Simulation summary

Compound; Symmetry; System; Method; Remark; Result; expt.
Ga2In4AsSb5; Pmm2; -; optB88-vdW; doubtful: it includes the strain energy of another functional's geometry; formation enthalpy -0.12 eV per atom; -
Sr2CuNi3P4; P-4m2; -; PET-OMat-S (machine-learned potential); -; "G_VRH 57.66 GPa; aggregate Young's modulus Y (VRH) 144.5 GPa; single-crystal elastic constant C11 167.6 GPa; single-crystal elastic constant C12 59.49 GPa; single-crystal elastic constant C13 65.06 GPa; single-crystal elastic constant C33 163.6 GPa"; -
cubic W; Pm-3n; +2% axial strain along [111] at fixed cross-section; PBEsol; -; "E(ε) − E(0) 7.811 meV per atom; uniaxial stress (+ tensile, − compressive) 8.796 GPa"; -
orthorhombic VCrB4; Pmma; with the lattice vectors of VWB4; PBEsol; -; B_0 194 GPa; -
triclinic C4H5N3O2; P1; 4 GPa; rVV10; doubtful: it relaxed to a cell whose proportions differ from the given one's by over 8%; cell volume per atom 8.0 Å^3/atom; C4H5N3O2 (P1) at ambient pressure: volume 9.69 Å³/atom (105 K, diffraction)
rhombohedral BaAl2GeO6; R-3; -; r²SCAN; -; formation enthalpy -2.91 eV per atom; -
CdSe; R3m; -; r²SCAN; -; cell volume per atom 28.9 Å^3/atom; CdSe (P63mc): volume 28.05 Å³/atom (diffraction)
tetragonal BaPbCl4; P4/mmm; -; PET-MAD-S 1.6 (machine-learned potential); -; cell volume per atom 30.7 Å^3/atom; -
monoclinic TiRuNiSi3; Pm; -; HISS; -; theoretical energy gap 0.00 eV; -
tetragonal InMn2Rh3; P4/mmm; -0.8% uniaxial strain parallel to [001]; PBEsol; -; magnetic moment per atom 1.37 μB/atom; -
monoclinic Ag3Cu7; C2/m; -; r²SCAN; -; formation enthalpy 0.11 eV per atom; -
tetragonal Cr4Ga; I4/m; -; PBEsol; doubtful; D_calc 7.776 g/cm^3; -
cubic Ba2WInO6; Fm-3m; with the lattice vectors of Ba2WAlO6; optPBE-vdW; -; "average DOS within approximately ±0.2 eV of the Fermi level 0.741 states/eV per atom; G_VRH 102.6 GPa; aggregate Young's modulus Y (VRH) 271.6 GPa; single-crystal elastic constant C11 440.2 GPa; single-crystal elastic constant C12 166.0 GPa; single-crystal elastic constant C44 84.36 GPa"; -
ZrSn4S4Se6; P3m1; -; PET-OMat-S+D3(BJ) (machine-learned potential); -; B_0 30 GPa; -
Nb2Fe2In; P4/mbm; -; r²SCAN; -; average DOS within approximately ±0.2 eV of the Fermi level 0.761 states/eV per atom; -
rhombohedral Hg5SSeTe3; R3m; biaxially strained by -1.6% in the (0001) plane; Stillinger-Weber (force field); -; "E(ε) − E(0) 3.682 meV per atom; mean in-plane stress σ_∥ (positive = tensile) -1.186 GPa"; -
rhombohedral SrSnZr2O6; R3; 4 GPa; PBEsol; -; hole effective mass m_h* harmonically averaged over directions 2.598 m_0; -
tetragonal MgPd5Cu2; I4/mmm; -; PET-MAD-S 1.6 (machine-learned potential); -; lowest optical-branch frequency at the BZ center (negative for an imaginary mode) 104.2 1/cm; -
trigonal Co7Ni2Cu; P3m1; -; MVS; -; magnetic moment per atom 1.41 μB/atom; -
monoclinic Cs3KAg2As2; Pm; -; PBEsol; -; lowest optical-branch frequency at the BZ center (negative for an imaginary mode) 41.90 1/cm; -
trigonal RbNiO6I; P312; 3 GPa; r²SCAN; -; conduction-band effective mass 2.95 m_0; -
scheelite-type ScVO4; I41/a; +1% biaxial strain in the (001) plane, other dimensions held; HSE06; -; "mean NN distance 1.805 Å; distance from vanadium to the closest atom in its first coordination shell 1.721 Å; longest center-to-vertex distance in the V coordination polyhedron 1.721 Å"; -
ZrCrSi4C6; Pmm2; -3% uniaxial strain along [001]; r2SCAN-L; -; "average DOS within approximately ±0.4 eV of the Fermi level 0.177 states/eV per atom; DOS spin polarization near E_F 37.98 %; largest atomic spin magnetic moment 1.871 μ_B"; -
cubic FeMn; Pm-3m; -; LDA; doubtful: the result may owe much to the strain of another method's geometry; largest atomic spin magnetic moment 1.739 μ_B; -